We ran r2SCAN+rVV10 on Cs3CuCl5 in P-1 and found that its ρ is 3.86 g/cm³, its energy above the convex hull of competing phases is 54 meV/atom and its cohesive energy is 3.26 eV per atom.
We ran DFT (r2SCAN) on Mn4Ni4SnAs3 in No. 215 and found that its volume is 15.2 Å³/atom.
When BiMnO3 in No. 14 is calculated with r2SCAN+U, the volume is 12.3 Å³/atom.
We ran DFT (r2SCAN) on Ru4SnSi3 in No. 146 (spin-paired calculation) and found that its shear modulus of elasticity is 98 GPa and its E-modulus is 254 GPa.
We ran r2SCAN+U on VF4 in No. 109 and found that its maximum magnetic moment on an individual atom is 0.75 μB, its saturation magnetisation μ_0M_s is 0.19 T and its energy gain of the FM state over the most stable alternative spin configuration is 2 meV per magnetic atom.
When LiCuNbBr7 in No. 5 is calculated with r2SCAN+rVV10, the ρ is 4.44 g/cm³, the energy above the convex hull of competing phases is 25 meV/atom and the cohesive energy is 3.29 eV per atom.
We ran hybrid DFT (HSE06) on CaMg2TeO6 in No. 146 and found that its calculated E_g is 5.04 eV.
When SrVHO2 in P4/mmm is calculated with DFT (r2SCAN), the ρ is 5.04 g/cm³, the energy above the convex hull of competing phases is -46 meV/atom and the cohesive energy is 5.18 eV per atom.
We ran DFT (r2SCAN) on UNiBe in No. 62 and found that its maximum magnetic moment on an individual atom is 1.70 μB, its saturation magnetisation μ_0M_s is 0.00 T, its spin polarization ratio at the Fermi energy (absolute value) is 0.0 % and its energy gain of the FM state over the most stable alternative spin configuration is -14 meV per magnetic atom.
We ran DFT-PBE on Cs2CuP in No. 63 and found that its ρ is 4.39 g/cm³, its energy above the convex hull of competing phases is -12 meV/atom and its cohesive energy is 2.39 eV per atom.
When K2PtAs2 in No. 65 is calculated with DFT-PBE, the volume is 28.8 Å³/atom.
We ran r2SCAN+U+rVV10 on TlNiCl3 in No. 166 and found that its magnetic moment is 0.00 μ_B/atom.
When Sc2TiFe3Si3 in Ima2 is calculated with DFT-PBE, the ρ is 5.11 g/cm³, the energy above the convex hull of competing phases is 69 meV/atom, the cohesive energy is 5.33 eV per atom and the electronic density of states at the Fermi level N(E_F) is 0.50 per eV per atom.
As measured, Mn3Ga (I4/mmm) has an ordered moment of 3 μB (powder, for Mn, neutron diffraction) and a saturation magnetisation of 0.23 T (D0_22, 298 K). When D022-Mn3Ga in I4/mmm is calculated with DFT-PBE, the maximum magnetic moment on an individual atom is 2.78 μB, the saturation magnetisation μ_0M_s is 0.40 T, the spin polarization ratio at the Fermi energy (absolute value) is 54 % and the energy gain of the FM state over the most stable alternative spin configuration is -116 meV per magnetic atom.
When Ti3ReCu in No. 107 is calculated with DFT (r2SCAN), the ΔE_f is -0.23 eV per atom.
We ran DFT (r2SCAN) on LiYF4 in No. 88 and found that its ΔE_f is -4.06 eV per atom.